{"formula": "La2Ni9Sc", "sg": "R-3m", "xc": "r2SCAN", "volume per atom [Å^3/atom]": 14.3}
{"formula": "Mo6Al7", "sg": "R-3m", "xc": "r2SCAN", "volume per atom [Å^3/atom]": 14.8}
{"formula": "BiCa2O6Os", "sg": "R-3", "case": "-1% biaxial strain in the (0001) plane", "xc": "PBEsol", "volume per atom [Å^3/atom]": 13.5}
{"formula": "cesium chlorostannate (Cs2SnCl6)", "sg": "I4/mmm", "case": "started as P21/c", "xc": "r2SCAN", "volume per atom [Å^3/atom]": 31.8, "experiment": "Cs2SnCl6 (Fm-3m): volume 30.77 Å³/atom (diffraction)"}
{"formula": "AlO6ScY2", "sg": "R-3", "case": "+0.8% uniaxial strain along [0001]", "xc": "LDA", "volume per atom [Å^3/atom]": 10.9}
{"formula": "Sc3SnP2", "sg": "P63/mmc", "xc": "SevenNet-l3i5 (machine-learned potential)", "volume per atom [Å^3/atom]": 20.7}
{"formula": "AlMo", "sg": "C2/m", "xc": "HSE06", "volume per atom [Å^3/atom]": 15.1}
{"formula": "PuSi3", "sg": "P4/mmm", "xc": "r2SCAN", "volume per atom [Å^3/atom]": 16.3}
{"formula": "Ag2PuCl6", "sg": "C2/m", "xc": "HSE06", "volume per atom [Å^3/atom]": 29.7}
{"formula": "SiSn", "sg": "P3m1", "case": "-1.5% biaxial strain in the (0001) plane", "xc": "r2SCAN", "volume per atom [Å^3/atom]": 26.5}
{"formula": "Au6InSr2", "sg": "Fm-3m", "case": "at 1 GPa", "xc": "r2SCAN-L", "volume per atom [Å^3/atom]": 24.1}
{"formula": "ordered In0.5Ga0.5Sb", "sg": "P3m1", "xc": "LDA", "volume per atom [Å^3/atom]": 30.4}